First-principles data

1. fcc nickel: DFT-PBE cell parameter a 3.516 Å, density 8.966 g cm⁻³, average distance from each atom to its closest neighbor 2.487 Å, shortest nearest-neighbor distance 2.487 Å; vs experiment: a = 3.524 Å (fcc), density 8.9 g/cm³ (cubic, 293 K)
2. WMo3Te8 (Pm), Sb substituting for Te (site 1 of 8), 1 in 16: r²SCAN+D3(BJ) cell parameter a 6.339 Å, lattice parameter b 3.503 Å, lattice constant c 13.66 Å, average nearest-neighbor distance at the 3-coordinate dopant site 2.742 Å, relative change in mean atomic volume -2.438 %
3. FeMoAs2 (Pmn2_1, No. 31), W_Mo center, 25% W doping: DFT-PBE cell parameter a 3.349 Å, lattice parameter b 5.821 Å, lattice constant c 6.341 Å, average nearest-neighbor distance at the 6-coordinate dopant site 2.559 Å, relative change in mean atomic volume 0.200 %
4. rutile GeO2 (P42/mnm), N substituting for O, 1 in 16: DFT-PBEsol cell parameter a 4.443 Å, lattice constant c 2.895 Å, average nearest-neighbor distance at the 3-coordinate dopant site 1.918 Å, relative change in mean atomic volume 0.907 %
5. Ni3Ag3Al2 (Pmm2, No. 25), Cd_Al center (site 1 of 2), 12.5% Cd doping: DFT-PBE cell parameter a 4.390 Å, lattice parameter b 5.531 Å, lattice constant c 4.746 Å, average nearest-neighbor distance at the 12-coordinate dopant site 2.750 Å, relative change in mean atomic volume 1.444 %
6. BaCdPF (P4/nmm, No. 129): DFT (r2SCAN) cell parameter a 4.347 Å, lattice constant c 9.527 Å; vs experiment: a = 4.33 Å (powder)
7. NbWSe2Te2 (P3m1, No. 156): PBE+D3(BJ) cell parameter a 3.434 Å, lattice constant c 26.32 Å
8. InGaS3 (P1, No. 1), Pb_In center (4-fold site), 1 out of 6: DFT-PBE cell parameter a 3.817 Å, lattice parameter b 7.467 Å, lattice constant c 8.244 Å, average nearest-neighbor distance at the 4-coordinate dopant site 2.663 Å, relative change in mean atomic volume 1.292 %
9. Na2TiO3 (C2/c, No. 15): DFT-PBEsol cell parameter a 5.301 Å, lattice parameter b 9.185 Å, lattice constant c 10.90 Å, density 3.601 g cm⁻³, average distance from each atom to its closest neighbor 2.070 Å, lattice parameter β (conventional cell) 99.67 deg; vs experiment: Na2TiO3 (phase not stated): density 3.19 g/cm³
10. HfZrN2 (P-6m2), Se substituting for N, 5.56% Se: DFT-PBEsol cell parameter a 3.175 Å, lattice constant c 5.494 Å, average nearest-neighbor distance at the 6-coordinate dopant site 2.464 Å, relative change in mean atomic volume 3.664 %
11. TiNbSi2 (Immm, No. 71), Ta_Nb center, 1 out of 8: DFT-PBE cell parameter a 3.569 Å, lattice parameter b 4.551 Å, lattice constant c 7.533 Å, average nearest-neighbor distance at the 12-coordinate dopant site 2.814 Å, relative change in mean atomic volume -0.021 %
12. InVO4 (Cmcm), Sn substituting for In, 16.7% Sn: DFT-PBE cell parameter a 5.819 Å, lattice parameter b 8.700 Å, lattice constant c 6.765 Å, average nearest-neighbor distance at the 6-coordinate dopant site 2.194 Å, relative change in mean atomic volume 0.570 %
13. Li2TaNbO6 (R-3, No. 148), Zr_Nb center, 1 out of 4: DFT-PBE cell parameter a 5.227 Å, lattice constant c 13.96 Å, average nearest-neighbor distance at the 6-coordinate dopant site 2.090 Å, relative change in mean atomic volume 1.412 %
14. Pt3Pd2Ni3Si4 (Pm, No. 6): DFT-PBE cell parameter a 6.295 Å, lattice parameter b 3.594 Å, lattice constant c 7.180 Å, density 11.11 g cm⁻³, average distance from each atom to its closest neighbor 2.345 Å, lattice parameter β (conventional cell) 90.72 deg
15. SiO2 (silicon dioxide) (P1, No. 1), P_O center (site 6 of 8), 1 out of 16: DFT-PBEsol cell parameter a 4.971 Å, lattice parameter b 6.989 Å, lattice constant c 6.988 Å, average nearest-neighbor distance at the 2-coordinate dopant site 2.232 Å, relative change in mean atomic volume 1.073 %
16. Li2SrGeS4 (I-42m, No. 121), Al_Ge center, biaxial ε_∥ = +0.8% on (001), doping level 1/4: DFT (LDA) cell parameter a 6.505 Å, lattice constant c 7.474 Å, average nearest-neighbor distance at the 4-coordinate dopant site 2.232 Å, relative change in mean atomic volume -0.510 %
17. NaTh3 (Pm-3m), K substituting for Na, 1 in 8: DFT (r2SCAN) cell parameter a 5.042 Å, average nearest-neighbor distance at the 12-coordinate dopant site 3.625 Å, relative change in mean atomic volume 1.052 %
18. Ga5AlP6 (Cm): DFT-PBEsol cell parameter a 6.665 Å, lattice parameter b 11.54 Å, lattice constant c 6.665 Å, lattice parameter β (conventional cell) 109.5 deg
19. Ga3Te4 (I4_1/amd, No. 141), Sn_Ga center (6-fold site), 1 out of 12: DFT-PBEsol cell parameter a 8.273 Å, lattice constant c 11.74 Å, average nearest-neighbor distance at the 6-coordinate dopant site 3.013 Å, relative change in mean atomic volume 1.927 %
20. TaNbN (P3m1, No. 156): DFT-PBEsol cell parameter a 3.097 Å, lattice constant c 4.810 Å, density 11.96 g cm⁻³, average distance from each atom to its closest neighbor 2.153 Å, shortest nearest-neighbor distance 2.149 Å
21. ordered NiGe0.625Si0.375 (Pm, No. 6): DFT-PBE cell parameter a 5.350 Å, lattice parameter b 3.417 Å, lattice constant c 11.53 Å, density 7.228 g cm⁻³, average distance from each atom to its closest neighbor 2.329 Å, lattice parameter β (conventional cell) 90.00 deg
22. RuNiAgAl2 (I4mm, No. 107), Cd_Ag center, 1 out of 5: DFT-PBEsol cell parameter a 2.989 Å, lattice constant c 15.17 Å, average nearest-neighbor distance at the 14-coordinate dopant site 2.863 Å, relative change in mean atomic volume 0.974 %
23. cubic ruthenium ditelluride, Sb_Ru center, 1 out of 8: DFT-PBEsol cell parameter a 6.474 Å, average nearest-neighbor distance at the 6-coordinate dopant site 2.925 Å, relative change in mean atomic volume 5.423 %
24. AgBiSCl2 (Cmcm): DFT-PBEsol cell parameter a 3.985 Å, lattice parameter b 13.56 Å, lattice constant c 8.610 Å, density 5.993 g cm⁻³, average distance from each atom to its closest neighbor 2.627 Å, mean separation ⟨d⟩ between sulfur and its 4 closest neighbors 2.550 Å; vs experiment: a = 3.971, b = 13.712, c = 8.824 Å (diffraction, on the paper's own axes)
25. CaIrSi3 (I4mm, No. 107), Ga_Si center (5-fold site), 1 out of 15: DFT-PBE cell parameter a 4.233 Å, lattice constant c 9.923 Å, average nearest-neighbor distance at the 5-coordinate dopant site 2.656 Å, relative change in mean atomic volume 1.020 %
26. KLiAu2S2 (Amm2, No. 38): DFT-PBE (remark: doubtful) cell parameter a 6.428 Å, lattice constant c 8.454 Å
27. WTiS2Te2 (P-6m2, No. 187), Sb_Te center, 1 out of 8: PBE+D3(BJ) cell parameter a 3.243 Å, lattice constant c 13.51 Å, average nearest-neighbor distance at the 3-coordinate dopant site 2.868 Å, relative change in mean atomic volume -0.160 %
28. HfTiSiGe (Pm, No. 6): DFT-PBEsol cell parameter a 5.152 Å, lattice parameter b 3.741 Å, lattice constant c 6.735 Å, lattice parameter β (conventional cell) 90.24 deg
29. Mg2SSe (R3m): DFT (r2SCAN) cell parameter a 4.111 Å, lattice constant c 40.07 Å
30. LuRu2Si2 (I4/mmm, No. 139), Ni_Si center, 1 out of 10: DFT-PBE cell parameter a 4.144 Å, lattice constant c 9.492 Å, average nearest-neighbor distance at the 5-coordinate dopant site 2.431 Å, relative change in mean atomic volume -0.494 %
31. RuNiGe2 (Pmn2_1, No. 31): DFT (r2SCAN) cell parameter a 3.166 Å, lattice parameter b 5.590 Å, lattice constant c 6.372 Å
32. ScAl3O6 (Cm): DFT-PBEsol cell parameter a 10.78 Å, lattice parameter b 2.925 Å, lattice constant c 6.343 Å